Computed values

With HSE, we obtain for In5PSb4 (R3m) (-3% biaxial strain in the (0001) plane) a calculated energy gap of 0.00 eV.
Calculations on monoclinic wolframite ScNbO₄ with HSE yield a calculated energy gap of 5.14 eV. In the lab, it shows a band gap of 4.8 eV (monoclinic wolframite-type, powder, UV-vis diffuse reflectance).
With r2SCANh, we obtain for tetragonal AuBiO₄ (I4̄) a calculated energy gap of 1.51 eV.
Calculations on K2Li4AsSb (Pmm2) with PBEsol+D3(BJ) yield a calculated energy gap of 0.97 eV.
With r²SCAN, we obtain for tetragonal In₂PBi (I4̄2d) (cell parameters taken from In₂AsBi) a calculated energy gap of 0.00 eV.
Calculations on Ag2CdGeSe3Te (Cm) (+1.6% biaxial strain in the (010) plane, other dimensions held) with LDA yield a calculated energy gap of 0.00 eV.
With GGA-PBEsol, we obtain for rhombohedral NaTaN₂ (R3̄m) (at 7.5 gigapascals) a calculated energy gap of 1.16 eV.
Calculations on hexagonal CdSe (-2% (101̄0) biaxial strain) with mBEEF yield a calculated energy gap of 1.27 eV. Experimentally, unstrained CdSe (hexagonal, P63mc) has a band gap of 1.75 eV (293 K).
Calculations on tetragonal TiAu₂Cu (P4/mmm) with mBEEF yield a calculated energy gap of 0.00 eV.
Calculations on rhombohedral Hg₄SnSe₃Te₂ (R3m) with HSE yield a calculated energy gap of 0.00 eV.
Calculations on monoclinic Mo₃S₅Te (Cm) with DD-PBE0 yield a calculated energy gap of 1.09 eV.
With v2-sregTM, we obtain for trigonal Hf₂TaSe₂Te₄ (P3m1) a calculated energy gap of 0.00 eV.